NdRu2Ge2 [I4/mmm] was studied in r²SCAN, where its bulk modulus B equals 135 GPa. Within r²SCAN, NaMgF3 [Pm-3m] is found to have a volume per atom of 11.8 Å3/atom. As measured, NaMgF3 (Pnma) has a volume of 11.15 Å³/atom (4 K, diffraction).